First-principles data

Q: What does PBEsol give for a selenium atom occupying a phosphorus lattice site in a sheet of CaPS₃ (1 in 6) (remark: doubtful: the cell's symmetry or starting geometry may have kept it from a lower structure)?
A: The calculated widest gap in the density of states around EF is 1.008 eV and the calculated energy separation between the highest filled and lowest empty states is 0.065 eV.

Q: What does PBEsol give for Te substituting for S (site 4 of 4) in In3GaS4 (space group Pm) (1 in 16) (remark: doubtful: it relaxed to a cell whose proportions differ from the given one's by over 8%)?
A: The calculated widest gap in the density of states around EF is 0.983 eV and the calculated energy separation between the highest filled and lowest empty states is 0.983 eV.

Task: estimate the PBEsol+D3 result for AuCl (space group I41/amd).
Answer: calculated widest gap in the density of states around EF 2.081 eV and calculated energy separation between the highest filled and lowest empty states 2.081 eV

Task: estimate the r2SCAN+rVV10 result for a cadmium atom occupying a sodium lattice site (5-fold site) in sodium manganese pyrophosphate (Na₂MnP₂O₇) (space group P1̄, no. 2) (1 in 8) (remark: doubtful).
Answer: calculated widest gap in the density of states around EF 1.326 eV

Q: What does DSH give for W substituting for Sn in Sr2SnO4 (space group P42/ncm) (1 in 4)?
A: The calculated widest gap in the density of states around EF is 2.816 eV, the calculated energy separation between the highest filled and lowest empty states is 2.648 eV, the total magnetic moment per cell is 2 Bohr magnetons and the maximum local spin moment is 1.096 Bohr magnetons.
Experimentally, undoped Sr2SnO4 (Cmce) has an optical gap of 4.6 eV (roughly, at an unstated temperature, by optical absorption).

Q: What does revPBE0 give for Sn₃ZrSSe₇ (space group P1, no. 1)?
A: The calculated widest gap in the density of states around EF is 1.175 eV and the calculated energy separation between the highest filled and lowest empty states is 1.175 eV.

Q: What does HSE06 give for YScAl2N4 (space group C2/m)?
A: The calculated widest gap in the density of states around EF is 1.907 eV and the calculated energy separation between the highest filled and lowest empty states is 1.907 eV.

Task: estimate the r2SCAN result for a phosphorus atom occupying an oxygen lattice site (site 4 of 4) in CuK₆Si₂O₈ (space group P1̄, no. 2) (1 in 16) (remark: doubtful).
Answer: calculated widest gap in the density of states around EF 1.205 eV

Task: estimate the DD-r2SCANH result for a sulfur atom occupying an oxygen lattice site (site 1 of 4) in GaLa₃O₆ (space group Cmc2₁, no. 36) (1 in 24).
Answer: calculated widest gap in the density of states around EF 6.133 eV and calculated energy separation between the highest filled and lowest empty states 6.133 eV

Task: estimate the r2SCAN result for a neutral Ga vacancy (site 1 of 4) in Ga2AlAs3 (space group P3m1) (36-atom cell) (remark: doubtful: the moment doesn't fit the electron count, so bands are partly filled on this k-mesh).
Answer: calculated widest gap in the density of states around EF 0.559 eV and calculated energy separation between the highest filled and lowest empty states 0.000 eV

Q: What does PBEsol+U give for a silicon atom occupying a nickel lattice site in barium nickelate (BaNiO₃) (space group P6₃mc, no. 186) (1 in 6)?
A: The calculated widest gap in the density of states around EF is 1.417 eV and the calculated energy separation between the highest filled and lowest empty states is 1.417 eV.

Q: What does HSE06 give for a phosphorus atom occupying an antimony lattice site in Ga₇As₅Sb₂ (space group Imm2, no. 44) (1 in 4)?
A: The calculated widest gap in the density of states around EF is 0.898 eV and the calculated energy separation between the highest filled and lowest empty states is 0.898 eV.

Task: estimate the sX-LDA result for a neutral vacancy on the chlorine sublattice (site 1 of 2) in YNa₂KCl₆ (space group R3, no. 146) (30-atom cell).
Answer: calculated widest gap in the density of states around EF 4.500 eV, calculated energy separation between the highest filled and lowest empty states 0.774 eV, total magnetic moment per cell 1 Bohr magnetons and maximum local spin moment 0.231 Bohr magnetons

Q: What does HSE06 give for O substituting for F (6-fold site) in CsNa2F3 (space group Immm) (1 in 15) (remark: doubtful)?
A: The calculated widest gap in the density of states around EF is 3.529 eV.

Task: estimate the HSE06 result for Zn substituting for Cd in Cu2CdSnS4 (space group Pmn21) (1 in 4) (remark: doubtful).
Answer: calculated widest gap in the density of states around EF 1.284 eV
Experiment gives undoped Cu2CdSnS4 (tetragonal, I-42m) a band gap of 1.38 eV.

Q: What does HSE06 give for a bismuth atom occupying a lead lattice site (site 2 of 2) in lead monoxide (PbO) (space group P2₁2₁2₁, no. 19) (1 in 16)?
A: The calculated widest gap in the density of states around EF is 2.629 eV and the calculated energy separation between the highest filled and lowest empty states is 0.000 eV.
Measurements on undoped PbO (phase not stated) find a band gap of 2.8 eV.